Simulation summary

DFT (PBEsol) predicts that orthorhombic Zn4SSe2Te [Pmm2] has a polycrystalline transverse sound velocity of 2.321 km s⁻¹ and a Debye temperature from elastic wave velocities of 272.2 K.
DFT (PBEsol) gives LiBeP [F-43m] a cell volume per atom of 13 Å^3/atom. Measurements on LiBeP (P4/nmm) find a volume of 13.15 Å³/atom (diffraction).
hybrid DFT (HSE06) predicts that hexagonal W-Pt compound WPt5 [P-62m] (at 4.5 gigapascals) has a cell volume per atom of 15 Å^3/atom.
QSGW predicts that trigonal magnesium oxide [P3m1] (lattice fixed to that of ZnO) has a calculated direct gap Eg,dir of 7.740 eV. As measured, unstrained MgO (Fm-3m) has a band gap of 7.8 eV (direct).
HSE03+SOC predicts that tetragonal molybdenum niobium antimonide Mo2NbSb [P4_2/mmc] has a calculated bandgap energy of 0.0 eV.
DFT (r2SCAN) predicts that rhombohedral silver indium bismuth chloride Ag2InBiCl6 [R3] has an enthalpy of formation of -0.9 eV/atom.
PBEsol+D3(BJ) gives Sn5GeAs6 [Cm] (remark: doubtful: it includes the strain energy of another functional's geometry) a ΔE_mix vs. C2/m GeAs and C2/m SnAs of 7.124 meV atom⁻¹.
r2SCAN+rVV10 gives h-BN [P63/mmc] (+2.4% shear strain between [11-20] and [0001]) a softest optical mode frequency at q = 0 (negative if unstable) of 52.11 cm^-1.
PBE0 gives SrAgSCl [P4/nmm] (+1.2% uniaxial strain along [001]) a calculated bandgap energy of 2.9 eV.
DFT (r2SCAN) predicts that rhombohedral In2CdSiO6 [R3] (lattice fixed to that of ZnIn2SiO6) has an avg. NN distance rNN of 1.874 Å and a mean bond length between the Cd site and its 3 nearest neighbours of 2.118 Å.
Stillinger-Weber (force field) gives zinc-blende mercury selenide [F-43m] ((110) biaxial strain, ε = -2%) a total energy per atom referenced to zero strain of 5.729 meV atom⁻¹ and a half-trace of the in-plane stress tensor (compression negative) of -1.636 GPa.
DFT (PBEsol) predicts that orthorhombic magnesium cadmium zinc oxide Mg2CdZnO4 [Amm2] has a B0 of 119 GPa.
PET-OMAD-S (machine-learned potential) predicts that tetragonal ordered Hg0.2Zn0.8S [I-4] has an enthalpy of formation of -0.7 eV/atom.
HISS predicts that rhombohedral indium aluminum phosphide In3Al4P7 [R3m] (under uniaxial strain of +2.4% in the [1-100] direction) has a calculated bandgap energy of 2.2 eV.
hybrid DFT (HSE06) predicts that tetragonal beryllium lead sulfide BePb3S4 [I-42m] has a calculated direct gap Eg,dir of 0.849 eV.
DFT (r2SCAN) gives tetragonal rubidium cesium iridium chloride Rb2CsIrCl6 [I4/m] (remark: without LO-TO splitting) a top zone-centre optical mode of 328 cm^-1.
DFT (PBEsol) predicts that trigonal beryllium zinc sulfide BeZn3S4 [P3m1] has a calculated bandgap energy of 2.6 eV.
TASK gives Y2ScInN4 [Cmmm] an electron band mass of 0.34 m₀.
AM05 predicts that Mg2TiAl [P4/mmm] has a near-Fermi-level density of states (DOS, window half-width ≈ 0.2 eV) of 0.590 states/eV per atom and an average vF of 3.737 10⁵ m/s.
DFT (PBEsol) gives tetragonal Cd-Cu compound Cd5Cu [P4/mmm] (lattice fixed to that of Au5Cu) a softest optical mode frequency at q = 0 (negative if unstable) of 54.46 cm^-1.
DFT (r2SCAN) gives CaRhSn3 [I4mm] a near-Fermi-level density of states (DOS, window half-width ≈ 0.2 eV) of 0.381 states/eV per atom, a ħω_p (directional average) of 3.978 eV, a ħω_p,ab of 3.634 eV, a Drude ħω_p (c-axis component) of 4.591 eV, a direction-averaged ρλ of 21.24 10⁻¹⁶ Ω m² and a ρ0λ within the basal plane of 25.34 10⁻¹⁶ Ω m².
r2SCAN+rVV10 predicts that Zr2S3Te [P3m1] (+0.5% biaxial strain in the (0001) plane) has a perpendicular strain ε⊥ along the (0001) normal of -0.282 %.
DFT (PBEsol) predicts that trigonal Mg2CaP2O8 [P-3] has a cell volume per atom of 13 Å^3/atom.
DFT (r2SCAN) gives orthorhombic scandium vanadium boride ScVB4 [Immm] (lattice fixed to that of ScTaB4) a near-Fermi-level density of states (DOS, window half-width ≈ 0.2 eV) of 0.215 states/eV per atom, a ħω_p (directional average) of 3.064 eV and a direction-averaged ρλ of 23.64 10⁻¹⁶ Ω m².